Computed values

In experiments on Sb2S3 (Pnma), the volume is 24.25 Å³/atom (diffraction).
Task: estimate the vdW-DF-cx result for rhombohedral Sb2S3 (R-3m, #166).
Answer: atomic volume 24.2 Å3/atom

Q: What does SevenNet-l3i5 (machine-learned potential) give for tetragonal Ca2SnPBr3 (P4/mmm, #123) (uniaxially strained by +1.5% along [100])?
A: The atomic volume is 29.9 Å3/atom.

Q: What does GGA-PBE give for monoclinic InCu7O4 (P2/m, #10)?
A: The atomic volume is 14.7 Å3/atom.

Task: estimate the PBE+D3(BJ) result for monoclinic Hf3Ta2S2Se8 (Cm, #8) ((010)-plane biaxial strain: +1%).
Answer: atomic volume 22.7 Å3/atom

As measured, Na3Sb (P63/mmc) has a volume of 29.48 Å³/atom (diffraction).
Q: What does MACE-MPA-0 (machine-learned potential) give for cubic Na3Sb (Fm-3m, #225)?
A: The atomic volume is 26.3 Å3/atom.

Q: What does GGA-PBEsol give for orthorhombic CaAl2HfO6 (Imm2, #44) (under an applied pressure of 12 GPa)?
A: The atomic volume is 9.4 Å3/atom.

Q: What does GGA-PBEsol give for Ca2ZrSnO6 (Amm2)?
A: The atomic volume is 13.6 Å3/atom.

In experiments on PbTe (Fm-3m), the volume is 33.61 Å³/atom (298 K, diffraction).
Task: estimate the GGA-PBEsol result for rocksalt PbTe.
Answer: atomic volume 33.4 Å3/atom

Q: What does MACE-MPA-0 (machine-learned potential) give for monoclinic Ni5S8 (C2/m, #12) ((001)-plane biaxial strain: +2%)?
A: The atomic volume is 16.2 Å3/atom.

Q: What does PET-OMAD-S+D3(BJ) (machine-learned potential) give for orthorhombic AlB3N4 (Pmm2, #25)?
A: The atomic volume is 9.6 Å3/atom.

Q: What does GGA-PBEsol give for rhombohedral GeSi3 (R3m, #160) (uniaxially strained by -1.2% along [0001])?
A: The atomic volume is 20.5 Å3/atom.

Q: What does SCAN give for orthorhombic Hf2CoNi2Si4 (Imm2, #44) (under an applied pressure of 10 GPa)?
A: The atomic volume is 13.4 Å3/atom.

As measured, MoN (P63mc) has a volume of 10.01 Å³/atom (diffraction).
Q: What does r2SCAN meta-GGA give for NiAs-type MoN?
A: The atomic volume is 10.0 Å3/atom.

Task: estimate the GGA-PBEsol result for monoclinic Cu3In2ScO6 (C2/m, #12).
Answer: atomic volume 13.2 Å3/atom

Q: What does GGA-PBEsol give for tetragonal InGaSe2 (P4/mmm, #123)?
A: The atomic volume is 22.3 Å3/atom.

Q: What does r2SCAN+D3(BJ)-ATM give for ZnIn2SnO6 (P-6m2)?
A: The atomic volume is 12.6 Å3/atom.